In3GaP3As in Pm (-1.5% biaxial strain in the (001) plane) was studied in PET-OMAD-S+D3(BJ) (machine-learned potential), where its volume equals 23.5 Å³ per atom.
Al$_{2}$BaS$_{2}$Se$_{2}$ in Cccm was studied in HSE06, where its volume equals 27.6 Å³ per atom.
Within r2SCAN, ordered Rb$_{0.5}$K$_{0.5}$LiSe in P4mm (-3% biaxial strain in the (110) plane) is found to have a volume of 24.4 Å³ per atom.
Within TM, MgCu5 in P-62m is found to have a volume of 12.2 Å³ per atom.
Within r2SCAN, B$_{4}$Nb$_{3}$W in Cm is found to have a volume of 11.1 Å³ per atom.
Na$_{2}$S$_{2}$ScSe$_{2}$Y in P2/m was studied in LDA, where its volume equals 21.4 Å³ per atom.
Within HSE06, Ca4AsSbO in I4mm (+1.6% biaxial strain in the (100) plane) is found to have a volume of 25.0 Å³ per atom.
O$_{8}$P$_{2}$SrTa in C2/m (-1% biaxial strain in the (001) plane) was studied in r2SCAN, where its volume equals 13.5 Å³ per atom.
Within PBEsol, B2 CoGa in Pm-3m (at 3 GPa) is found to have a volume of 11.3 Å³ per atom. Measurements on CoGa (Pm-3m) at ambient pressure find a volume of 11.92 Å³/atom (diffraction).
OSb$_{2}$Sr$_{4}$ in I4mm (+1% uniaxial strain along [001]) was studied in PBEsol, where its volume equals 29.9 Å³ per atom.
Within r²SCAN+SOC, ordered NiSn$_{1.25}$Ge$_{0.75}$ in P$\bar{4}$3m is found to have a volume of 18.3 Å³ per atom.
Within PET-OMat-S (machine-learned potential), CoNbPd in Imm2 (remark: doubtful) is found to have a volume of 14.8 Å³ per atom.
CuPt-ordered Ga$_{0.5}$Al$_{0.5}$As (-1.5% biaxial strain in the (0001) plane) was studied in r2SCAN, where its volume equals 22.3 Å³ per atom.
Within MS1, Al$_{2}$Cd$_{2}$O$_{5}$ in Ima2 is found to have a volume of 11.3 Å³ per atom.
NiPt$_{2}$Ti in I$\bar{4}$m2 was studied in HSE06, where its volume equals 13.9 Å³ per atom.
Within r²SCAN+D3(BJ), ordered SbSeBr$_{0.5}$Cl$_{0.5}$ in Cm is found to have a volume of 29.1 Å³ per atom.
Within TM, MgTaRh2 in P4/mmm is found to have a volume of 15.4 Å³ per atom.
Within r2SCAN, Li$_{5}$Zn$_{4}$ in P$\bar{3}$m1 is found to have a volume of 14.6 Å³ per atom.
Within PET-OMAD-S (machine-learned potential), AuBr$_{3}$Cs$_{4}$ in Cmmm is found to have a volume of 46.1 Å³ per atom.
ordered Mg$_{0.4}$Cd$_{0.6}$S in R3m was studied in PET-OMat-S (machine-learned potential), where its volume equals 24.9 Å³ per atom.
Ti5WGa2 in I4/mmm was studied in r2SCAN, where its volume equals 16.0 Å³ per atom.
Zr2SiAsTe2 in P-4m2 (+1.5% biaxial strain in the (001) plane) was studied in rVV10, where its volume equals 24.4 Å³ per atom.
Ga$_{2}$HgSe$_{4}$ in P$\bar{4}$2m was studied in r2SCAN, where its volume equals 26.2 Å³ per atom.
Within PBEsol, CuMo in P6$_{3}$/mmc is found to have a volume of 14.8 Å³ per atom.